{"formula": "monoclinic AlCu2ScO4", "sg": "P2/m", "xc": "B3LYP", "theoretical minimum vertical band gap [eV]": 3.973}
{"formula": "GeSi2N4", "sg": "Pm", "case": "-2.4% biaxial strain in the (100) plane, other dimensions held", "xc": "r²SCAN", "theoretical minimum vertical band gap [eV]": 4.409}
{"formula": "orthorhombic Zr2PbCaO6", "sg": "Amm2", "xc": "HSE06@PBE", "theoretical minimum vertical band gap [eV]": 4.520}
{"formula": "2H-MoTe2", "sg": "P6_3/mmc", "xc": "optB88-vdW", "theoretical minimum vertical band gap [eV]": 1.009, "lab value": "smallest direct gap = 1.03 eV (room-temperature photoluminescence)"}
{"formula": "Rb2TaNbO6", "sg": "Pmm2", "case": "at 5 GPa", "xc": "GGA-PBEsol", "theoretical minimum vertical band gap [eV]": 2.062}
{"formula": "trigonal AlGa2N3", "sg": "P3m1", "case": "+2.4% biaxial strain in the (10-10) plane, other dimensions held", "xc": "GGA-PBE", "theoretical minimum vertical band gap [eV]": 1.773, "lab value": "AlGa2N3 (alloy, P63mc): band gap = 4.09 eV (film, photoluminescence peak)"}
{"formula": "stannite SnCdCu2Te4", "xc": "HSE", "theoretical minimum vertical band gap [eV]": 0.620}
{"formula": "tetragonal Ti2BiLiO6", "sg": "P4/mmm", "case": "on the lattice of LiBiHf2O6", "xc": "mBJ", "theoretical minimum vertical band gap [eV]": 2.586}